Calculated properties

Crystal & Symmetry & Case & Theory & Remark & Result & expt. \\
\hline
monoclinic zirconium(IV) oxide & - & - & SevenNet-l3i5+D3(BJ) (machine-learned potential) & - & volume per atom 12.0 A^3/atom & volume = 11.73 Å³/atom (298 K, diffraction) \\
tetragonal InLiO & P4/mmm, no. 123 & neutral indium vacancy defect (v(In)), supercell size: 24 atoms & DFT (PBE) & - & electronic DOS in a window of about ±0.4 eV centered on the Fermi energy 0.208 states/eV per atom & - \\
orthorhombic BiCdClS2 & Pnma, no. 62 & (0 0 1) surface plane, 12.5 Å slab & DFT (PBEsol) & - & surface formation energy 0.46 J m-2 & - \\
monoclinic hafnium(IV) oxide & P2_1/c, no. 14 & (0 1 0) surface plane, 5.2 Å slab & HSE06@PBE & - & E_vac − E_VBM 5.13 eV & - \\
bcc Fe & Im-3m & Mn substituting for Fe, 1 in 32 & DFT (PBEsol) & - & electronic DOS in a window of about ±0.4 eV centered on the Fermi energy 0.953 states/eV per atom; near-E_F spin polarization 35.35 %; net spin magnetization integrated over the cell 66.28 μ_B; largest on-site spin moment 2.252 μ_B & - \\
monoclinic indium tribromide & C2/m, no. 12 & - & PBE+D3(BJ) & - & volume per atom 31.5 A^3/atom & volume = 30.33 Å³/atom (diffraction) \\
orthorhombic C3NbTa2 & Immm, no. 71 & (0 0 1) surface plane, 4.8 Å slab & DFT (PBE) & - & work function 4.21 eV & - \\
tetragonal HfN2Ti & P4/mmm, no. 123 & substitutional arsenic impurity at the nitrogen site (As(N)) (next to 4 Hf and 2 Ti), x_As = 25% & DFT (PBEsol) & - & electronic DOS in a window of about ±0.4 eV centered on the Fermi energy 0.546 states/eV per atom & - \\
Ge3SnSi2N8 & R-3m & - & DFT (PBE) & - & electron effective mass m* 0.33 m_e & - \\
Al & Fm-3m & (111) surface, 7.0 Å film & DFT (PBE) & - & average nearest-neighbor distance 2.851 angstrom; slab thickness d between the centres of the outermost atoms 4.652 angstrom; closest atom–atom distance 2.851 angstrom & - \\
rhombohedral CHfNNb & R3m, no. 160 & - & DFT-LDA & doubtful: it includes the strain energy of another functional's geometry & formation enthalpy -1.32 eV per atom & - \\
tetragonal WSi2 & I4/mmm & - & MS2 & - & electronic DOS in a window of about ±0.4 eV centered on the Fermi energy 0.130 states/eV per atom & - \\
low cristobalite (silicon(IV) oxide) & - & (1 0 0) surface plane, 5.1 Å slab & DFT (PBE) & - & electron affinity χ 2.86 eV & SiO2 (amorphous): electron affinity = 0.9 eV (298 K) \\
monoclinic HfSSe & P2/m, no. 10 & neutral sulfur on the selenium site (S(Se)), 24-atom simulation cell, with respect to the elemental phases & PET-OMat-S+D3(BJ) (machine-learned potential) & - & formation energy E_f -0.55 eV & - \\
siderite (iron(II) carbonate) & R-3c, no. 167 & substitutional boron impurity at the carbon site (B(C)), x_B = 12.5% & DFT-LDA & - & electronic DOS in a window of about ±0.4 eV centered on the Fermi energy 0.687 states/eV per atom; near-E_F spin polarization -99.88 %; net spin magnetization integrated over the cell 33 μ_B; largest on-site spin moment 3.687 μ_B & - \\
hexagonal CoCu & P-6m2, no. 187 & (11-20) surface plane, 4.9 Å slab & DFT (PBEsol) & - & work function 4.55 eV & - \\